According to GGA-PBEsol, Mn2IrRh2PtAl2 in P-4m2 (P-4m2 chemical order, 33% hetero-pairs) has an average volume per atom of 13.6 Å^3/atom. According to SG4, Mg3Ag4Al in I4/mmm has an average volume per atom of 17.1 Å^3/atom. According to vdW-DF3-opt2, Hf2NiCu3AlGa in P3m1 has an average volume per atom of 14.6 Å^3/atom. At the optB88-vdW level, WC-type RuB (ε_[11-20] = +1.6%, uniaxial) shows an average volume per atom of 10.4 Å^3/atom. According to r2SCAN+D3(BJ), Ta5S8 in C2/m (+1.6% biaxial strain in the (100) plane) has an average volume per atom of 18.3 Å^3/atom. According to MEAM (force field), Fe3Al2 in Fdd2 (biaxially strained by -0.8% in the (010) plane) has an average volume per atom of 12.5 Å^3/atom. According to GGA-PBEsol, TaMo5W3 in Imm2 has an average volume per atom of 15.6 Å^3/atom. According to rev-vdW-DF2, ScICl in P1 (-1.5% biaxial strain in the (001) plane) has an average volume per atom of 27.9 Å^3/atom. At the rev-vdW-DF2 level, VSn3S2Se6 in P2/m shows an average volume per atom of 23.9 Å^3/atom. Experimentally, unstrained C (Fd-3m) has a volume of 5.67 Å³/atom (303 K, diffraction). According to vdW-DF2, C in C2/m (ε_[100] = +1%, uniaxial) has an average volume per atom of 6.4 Å^3/atom. Experiment gives ZnSe (F-43m) a volume of 22.55 Å³/atom (diffraction). According to Stillinger-Weber (force field), zinc-blende ZnSe in F-43m has an average volume per atom of 22.8 Å^3/atom. At the CHGNet 0.3.0 (machine-learned potential) level, orthorhombic perovskite ScVO3 (ε_[010] = +0.5%, uniaxial) shows an average volume per atom of 10.8 Å^3/atom. According to MACE-MPA-0 (machine-learned potential), BaFePtP2 in F222 has an average volume per atom of 19.9 Å^3/atom. According to GGA-PBEsol, SrTaO3 in I4/mcm has an average volume per atom of 13.0 Å^3/atom. According to PET-MAD-S 1.6 (machine-learned potential), Ni2PtAl3 in P3m1 (biaxially strained by -0.5% in the (10-10) plane) has an average volume per atom of 13.4 Å^3/atom. According to GGA-PBEsol, BaMgAsO4F in C2/c has an average volume per atom of 14.2 Å^3/atom. Measurements on W18O49 (P2/m) find a volume of 13.16 Å³/atom (diffraction). According to r²SCAN, monoclinic W18O49 has an average volume per atom of 13.2 Å^3/atom. At the r2SCAN+rVV10 level, Nb3Co2Al3 in P-62m shows an average volume per atom of 15.3 Å^3/atom. At the GGA-PBEsol level, MgY2 in I4/mmm (biaxially strained by +2.25% in the (100) plane) shows an average volume per atom of 28.8 Å^3/atom. At the HSE06 level, Ag2Al2STe3 in Pc (P1 order with 42% unlike pairs) shows an average volume per atom of 28.3 Å^3/atom. According to HSE06, KAu2AsO4 in I222 has an average volume per atom of 18.2 Å^3/atom. Experiment gives CsReF6 (R-3) a volume of 18.11 Å³/atom (diffraction). According to GGA-PBEsol, CsReF6 in R-3 has an average volume per atom of 18.6 Å^3/atom. At the GGA-PBEsol level, BaSrCaFeS6 in P4_2/mmc shows an average volume per atom of 22.4 Å^3/atom. At the rVV10 level, C2Cl16Si6 in P-1 (under 1.5 GPa) shows an average volume per atom of 22.3 Å^3/atom.